DFT results

Calculations on the Cr-Al compound Cr4Al3 (I4/mmm) with DFT (r2SCAN) yield a largest atomic moment of 3.31 μB, a magnetisation of 0.00 T, a size of the spin polarisation at Fermi level of 0.00 % and a lead of parallel spins over the best other order of -164 meV per magnetic atom.
Experiment gives Ba2ZnTeO6 (12-layer polytype, R-3m) a band gap of 3.52 eV (powder, UV-visible absorption). With hybrid DFT (HSE06), we obtain for Ba2ZnTeO6 (Fm-3m) a theoretical least direct gap of 2.62 eV and a theoretical band gap with spin-orbit coupling of 2.62 eV.
With hybrid DFT (HSE06), we obtain for Sr9Ag2Zn4O14 (strontium silver zinc oxide) (C2/m) a volume of 16 Å³/atom.
Experimentally, Mn2N (phase not stated) has a density of 6.51 g/cm³ (X-ray). Calculations on ζ-Mn2N (Pbcn) with DFT (r2SCAN) yield a density of 6.18 g/cm³, an energy above competing phases of 38 meV/atom, a cohesive energy of 4.20 eV/atom and a states at Fermi level of 0.35 per eV per atom.
With DFT (r2SCAN), we obtain for Sr3Ni2H9 (strontium nickel hydride) (I4/mmm) a shear modulus of 44 GPa and a Young's modulus of 108 GPa.
With r²SCAN+rVV10, we obtain for chalcopyrite CdSnP2 (I-42d) a relative energy of the α-NaFeO2-type form of 173 meV per atom.
With DFT (r2SCAN), we obtain for Ba2RhGe (barium rhodium germanide) (P2_1/m) a volume of 31 Å³/atom.
With hybrid DFT (HSE06), we obtain for F6 Mg1 Te1 (R-3) a theoretical least direct gap of 5.73 eV and a theoretical band gap with spin-orbit coupling of 5.51 eV.
Calculations on TiNiH3 (Cmcm) with the RPA on the volume (on r²SCAN's orbitals) yield a volume by the RPA of 7.01 Å³ per atom.
With DFT (PBEsol), we obtain for the (10-1) facet of Fe-Al compound Fe7Al12 (P-1) a work function of 4.0 eV.
Calculations on Bi8Se3 (bismuth selenide) (R-3m) with r²SCAN+rVV10 yield a formation energy of -0.2 eV/atom.
With DFT (r2SCAN), we obtain for the (0001) surface of NaGeN (P63mc) (remark: may be polar) a surface energy of 0.9 J/m2.